Computed values

RhGe (space group Pnma)
functional: LDA
density of states within about 0.2 eV of the Fermi level: 0.482 states/eV per atom

WN (space group P63mc)
functional: r2SCAN
density of states within about 0.2 eV of the Fermi level: 0.675 states/eV per atom
mean Fermi velocity: 4.016 10⁵ m/s
energy relative to the Pnma structure: 124.1 meV/atom

PdAu2Zn5 (space group I4/mmm, No. 139), at 8 gigapascals
functional: OFR2
density of states within about 0.2 eV of the Fermi level: 0.210 states/eV per atom

dizirconium silicide (space group I4/mcm, No. 140)
functional: PBEsol
density of states within about 0.2 eV of the Fermi level: 0.512 states/eV per atom

CaLaAuGa (space group F-43m, No. 216)
functional: PBEsol
density of states within about 0.2 eV of the Fermi level: 0.635 states/eV per atom
mean Fermi velocity: 4.813 10⁵ m/s
shear modulus (Hill average): 24.35 GPa
Young's modulus (Hill average): 64.40 GPa
elastic constant C11: 81.03 GPa
elastic constant C12: 50.17 GPa

NbRu3 (space group I4/mmm, No. 139)
functional: PBEsol
density of states within about 0.2 eV of the Fermi level: 1.051 states/eV per atom
mean Fermi velocity: 4.441 10⁵ m/s

Rb2UBr6 (space group Fm-3m, No. 225), +1.5% (001) biaxial strain
functional: PBEsol+SOC
remark: doubtful
density of states within about 0.2 eV of the Fermi level: 0.700 states/eV per atom

Sc3TlO (space group Pm-3m, No. 221)
functional: MS1
density of states within about 0.2 eV of the Fermi level: 0.680 states/eV per atom

MgZnLa2Al2 (space group Immm)
functional: r2SCAN
density of states within about 0.2 eV of the Fermi level: 0.878 states/eV per atom
shear modulus (Hill average): 23.26 GPa
Young's modulus (Hill average): 59.86 GPa
Poisson's ratio (Hill average): 0.287
longitudinal speed of sound in a polycrystal: 4.084 km/s
transverse speed of sound in a polycrystal: 2.233 km/s

CsRb3Mn2Sb4 (space group Amm2, No. 38)
functional: LDA
remark: doubtful
density of states within about 0.2 eV of the Fermi level: 0.654 states/eV per atom

LaNiAs2 (space group P4/nmm, No. 129)
functional: HSE06
density of states within about 0.2 eV of the Fermi level: 0.533 states/eV per atom

HgPbZn2Te4 (space group C2/m)
functional: SG4
density of states within about 0.2 eV of the Fermi level: 0.345 states/eV per atom

GeSi2C2 (space group R3m, No. 160)
functional: LDA (VWN)
density of states within about 0.2 eV of the Fermi level: 0.122 states/eV per atom

Ba2In5Al3 (space group P-4m2), at 1 GPa
functional: mTASK
remark: doubtful
density of states within about 0.2 eV of the Fermi level: 0.222 states/eV per atom

Pd2Si3 (space group P63/mmc, No. 194)
functional: WC
density of states within about 0.2 eV of the Fermi level: 0.274 states/eV per atom

Y2CoPt (space group P4/mmm)
functional: LDA (VWN)
density of states within about 0.2 eV of the Fermi level: 0.648 states/eV per atom
mean Fermi velocity: 4.504 10⁵ m/s
spin polarisation near the Fermi level: -11.37 %
largest spin moment on one atom: 0.617 μB

MnAu4Mg3 (space group I4/mmm, No. 139), +0.75% (001) biaxial strain
functional: r2SCAN
density of states within about 0.2 eV of the Fermi level: 0.296 states/eV per atom
spin polarisation near the Fermi level: -6.56 %
largest spin moment on one atom: 4.190 μB
energy relative to the unstrained cell: 0.393 meV/atom
mean in-plane stress, positive in tension: 0.209 GPa

MnCoZn2 (space group P4/mmm)
functional: HSE06
density of states within about 0.2 eV of the Fermi level: 0.255 states/eV per atom
spin polarisation near the Fermi level: -7.28 %
largest spin moment on one atom: 4.102 μB

Lu6TeSSe (space group Cm), on the lattice of Sc6TeSSe
functional: PBEsol
density of states within about 0.2 eV of the Fermi level: 0.661 states/eV per atom

CuAl2Se4 (space group R-3m, No. 166)
functional: HSE06+D3(BJ)
remark: doubtful
density of states within about 0.2 eV of the Fermi level: 0.232 states/eV per atom

ZrTaW2C4 (space group C2/m), at 4.5 GPa
functional: M11-L
density of states within about 0.2 eV of the Fermi level: 0.225 states/eV per atom

Cu2CdGeSe2Te2 (space group Fmm2, No. 42), ε_[100] = -0.8%, uniaxial
functional: BEEF-vdW
density of states within about 0.2 eV of the Fermi level: 0.084 states/eV per atom
energy relative to the unstrained cell: 0.301 meV/atom
uniaxial stress, positive in tension: -0.411 GPa

PtSiCSn (space group Pmm2, No. 25)
functional: LDA
density of states within about 0.2 eV of the Fermi level: 0.317 states/eV per atom

Ti3Mo2Al (space group P4/mmm, No. 123)
functional: optB88-vdW
density of states within about 0.2 eV of the Fermi level: 1.048 states/eV per atom

Fe3Co4Pd3 (space group P3m1)
functional: PBEsol
density of states within about 0.2 eV of the Fermi level: 1.039 states/eV per atom
spin polarisation near the Fermi level: -65.80 %
largest spin moment on one atom: 2.715 μB

L12 Fe3Pt, +4.5% axial strain along [110] at fixed cross-section
functional: optB88-vdW
remark: doubtful: the cells may differ in a second way, such as a distortion that only some of them made, so their differences needn't come from the stated change
density of states within about 0.2 eV of the Fermi level: 1.141 states/eV per atom

WC-type vanadium carbide
functional: HISS
density of states within about 0.2 eV of the Fermi level: 0.157 states/eV per atom
spin polarisation near the Fermi level: 28.49 %
shear modulus (Hill average): 193.1 GPa
Young's modulus (Hill average): 479.7 GPa
elastic constant C11: 586.3 GPa
elastic constant C12: 165.1 GPa
measured: VC (Fm-3m): shear modulus 157 GPa (298 K), Young's modulus 430 GPa (polycrystal, ultrasonic)

Rh3Sn4 (space group R-3m, No. 166)
functional: r2SCAN
density of states within about 0.2 eV of the Fermi level: 0.711 states/eV per atom

Ba2Zn2Ge (space group C2/c, No. 15)
functional: r2SCAN
remark: doubtful
density of states within about 0.2 eV of the Fermi level: 0.637 states/eV per atom

WAu5 (space group P-62m), -1.2% biaxial strain in the (0001) plane
functional: PBEsol
density of states within about 0.2 eV of the Fermi level: 0.609 states/eV per atom
energy relative to the unstrained cell: 5.658 meV/atom
mean in-plane stress, positive in tension: -4.370 GPa

Ti3Te4 (space group C2/m, No. 12)
functional: r2SCAN
density of states within about 0.2 eV of the Fermi level: 0.698 states/eV per atom

MoMnFeAl (space group F-43m, No. 216)
functional: TM
density of states within about 0.2 eV of the Fermi level: 0.373 states/eV per atom
mean Fermi velocity: 1.993 10⁵ m/s